Simulation summary

β-CoAl by DFT (PBEsol) => volume 11.3 Å³/atom
hexagonal La2O2S (P-3m1), +1.5% biaxial strain in the (0001) plane by RPBE => volume 20.9 Å³/atom; vs measured: unstrained La2O2S (P-3m1): volume = 19.70 Å³/atom (diffraction)
Sn₃Pb₅Se₇Te (Pm, monoclinic) by DFT-LDA => volume 27.2 Å³/atom
zinc-blende CdSe (F-43m) by r2SCAN meta-GGA => volume 28.8 Å³/atom; vs measured: CdSe (P63mc): volume = 28.05 Å³/atom (diffraction)
Bi₂Te₂S (R3̄m, rhombohedral), (0001) biaxial strain, ε = +1.6% by PBE+D3(BJ) => volume 30.8 Å³/atom; vs measured: unstrained Bi2Te2S (R-3m): volume = 32.29 Å³/atom (diffraction)
ScHgGe (F4̄3m, cubic) by DFT (PBE) => volume 23.3 Å³/atom
GeSi2O6 (C222) by PET-MAD-S 1.6 (machine-learned potential) => volume 14.5 Å³/atom
OsO₃ (Pm3̄m, cubic) by r2SCAN meta-GGA (remark: doubtful: two programs disagree under PBEsol) => volume 13.2 Å³/atom
MgNi3O4 (R-3m), +1.2% biaxial strain in the (11-20) plane by rigid-ion Morse (force field) => volume 9.4 Å³/atom
PtPdNi₂ (C2/m, monoclinic), uniaxial strain ε = -2% along [100] by EAM (force field) => volume 12.8 Å³/atom
TbCoGa₅ (P4/mmm, tetragonal), (100) biaxial strain, ε = +1.2% by DFT (PBE) => volume 17.8 Å³/atom
Al₂RuFeO₆ (R3, rhombohedral) by PET-OMat-S (machine-learned potential) => volume 9.9 Å³/atom